Simulation summary

| compound | symmetry | system | theory | remark | result | experiment |
|---|---|---|---|---|---|---|
| ordered Ta0.5Nb0.5P | Imm2, orthorhombic | [010]–[100] shear strain: +3% | WC | - | E_strained − E_unstrained 8.887 meV atom⁻¹; shearing stress 6.057 GPa | - |
| MgCl2 | - | isolated sheet | WC | - | harmonic mean of the directional hole effective masses 0.953 mₑ; average in-plane Young's modulus of the sheet 37.38 N/m | - |
| ordered W0.5Mo0.5Ru3 | P-6m2, hexagonal | (11-20) plane strained biaxially by -4.5% | r2SCAN+SOC | - | DOS near E_F (about ±0.2 eV) 0.942 states/eV per atom | - |
| AlSb | Pa-3, cubic | - | GGA-PBEsol | - | mass per unit volume 4.650 g/cm³; mean nearest-neighbour distance 2.651 Å; a 7.518 Å; ⟨d⟩ from the Sb site to its 4 NNs 2.692 Å | AlSb (sphalerite, F-43m): density 4.218 g/cm³ |
| Cd2SeS | Pmn21 | +1% biaxial strain in the (001) plane | r²SCAN | - | calculated band gap 1.19 eV | - |
| FeCoNi2 | Pmm2, orthorhombic | uniaxially strained by -1% along [001] | LDA | - | magnetic moment per atom 1.34 μB per atom | - |
| ordered NiGe0.5Si0.5 | Pmc21, orthorhombic | -1.5% (100) biaxial strain, out-of-plane dimension fixed | RPBE | - | DOS near E_F (about ±0.2 eV) 0.284 states/eV per atom | - |
| TiTaVSi6 | P2, monoclinic | uniaxially strained by +2% along [010] | revTPSS | - | calculated band gap 0.00 eV | - |
| Nb4Al3C6 | P63/mmc, hexagonal | - | MACE-MPA-0 (machine-learned potential) | without LO-TO splitting | top zone-centre optical mode 823 cm-1 | - |
| InGaAlSb3 | P3m1, trigonal | uniaxially strained by +1% along [1-100] | GGA-PBE | - | calculated band gap 0.00 eV | - |
| In2AlP3 | I-4m2, tetragonal | - | PET-OMat-S (machine-learned potential) | - | volume per atom 24.4 Å³/atom | - |
| Sn4AsF4Cl | Cm, monoclinic | pressurized to 3 GPa | LDA | doubtful: the gap is so narrow that the bands may be crossed or inverted | calculated band gap 0.09 eV | - |
| Ni8CO | P4/mmm, tetragonal | (100)-layered antiferromagnetic order | GGA-PBEsol | - | mass per unit volume 8.176 g/cm³; mean nearest-neighbour distance 1.979 Å | - |
| cubic PbTiO3 | - | - | GGA-PBEsol | - | volume per atom 12.0 Å³/atom | PbTiO3 (P4mm): volume 12.67 Å³/atom (158 K, diffraction) |
| PbCdSSe | R3m, rhombohedral | - | GGA-PBEsol | - | a 4.076 Å; cell parameter along the c axis 19.92 Å; mass per unit volume 7.486 g/cm³; mean nearest-neighbour distance 2.815 Å; shortest Se nearest-neighbour distance 2.837 Å; distance from Se to its farthest first-shell neighbor 3.008 Å | - |
| Sn2ZrGeS4Se4 | C2, monoclinic | - | LDA | doubtful: it relaxed to a cell whose proportions differ from the given one's by over 8% | calculated band gap 1.06 eV | - |
| AgPb3 | I4/mmm, tetragonal | - | EAM (force field) | - | volume per atom 26.8 Å³/atom | - |
| Cs6NiO4 | P63mc, hexagonal | - | r²SCAN | - | magnetic moment per atom 0.18 μB per atom | - |
| Ni11Ge2Te4 | P4mm | at 2 GPa | LDA | - | calculated band gap 0.00 eV | - |
| ordered Hg0.25Zn0.75S | P3m1, trigonal | (0001) plane strained biaxially by +1.5% | GGA-PBE | doubtful | mean clamped-ion dielectric constant 6.886; orientationally averaged refractive index in the long-wavelength limit 2.624 | - |
| ordered Hf0.25Ti0.75O2 | C2/m, monoclinic | - | GFN1-xTB (tight binding) | - | harmonic mean of the directional hole effective masses 0.796 mₑ | - |
| Sn2V2Te5 | P-3m1, trigonal | - | rVV10 | - | mass per unit volume 6.109 g/cm³; mean nearest-neighbour distance 2.938 Å; a 4.231 Å; cell parameter along the c axis 17.13 Å; ⟨d⟩ from the Sn site to its 6 NNs 3.177 Å | - |
| MgI2 | R-3m, rhombohedral | +3% (0001) biaxial strain, out-of-plane dimension fixed | HSEsol | - | calculated band gap 4.02 eV | - |
| ScCu2InO4 | C2/m, monoclinic | uniaxially strained by +1.5% along [001] | PET-OMAD-S+D3(BJ) (machine-learned potential) | - | volume per atom 13.0 Å³/atom | - |
| Ta2NbN3 | P-6, hexagonal | (0001) plane strained biaxially by -2.4% | GGA-PBE | doubtful | DOS near E_F (about ±0.2 eV) 0.104 states/eV per atom | - |
| AgAlTe2 | P-3m1, trigonal | - | rSCAN | - | calculated band gap 0.00 eV | AgAlTe2 (I-42d): band gap 2.27 eV (300 K, room-temperature measurement quoted from Tell et al.) |
| Zn4S3Se | Pm | - | PBE+D3 | - | harmonic mean of the directional hole effective masses 0.386 mₑ | - |
| B1 ZnO | - | - | GGA-PBEsol | doubtful | elastic stiffness constant C11 257.4 GPa | - |
| Hf | P6/mmm, hexagonal | - | LDA | - | DOS near E_F (about ±0.2 eV) 0.804 states/eV per atom; mean magnitude of the group velocity on the Fermi surface 3.859 10⁵ m/s; G_H 63.20 GPa; Young's modulus E in the Hill approximation 162.0 GPa; elastic stiffness constant C11 218.2 GPa; elastic stiffness constant C12 90.60 GPa | Hf (hcp, P63/mmc): shear modulus 56 GPa, Young's modulus 138 GPa (294 K) |
| Pb2HfZrO6 | P4/mmm | - | GGA-PBEsol | doubtful | electron band mass 0.26 mₑ | - |
| Hf4Al2CN | P-3m1, trigonal | - | GGA-PBEsol | - | volume per atom 15.8 Å³/atom | - |
| SrPd5 | P6/mmm, hexagonal | - | GGA-PBE | - | DOS near E_F (about ±0.2 eV) 0.861 states/eV per atom | - |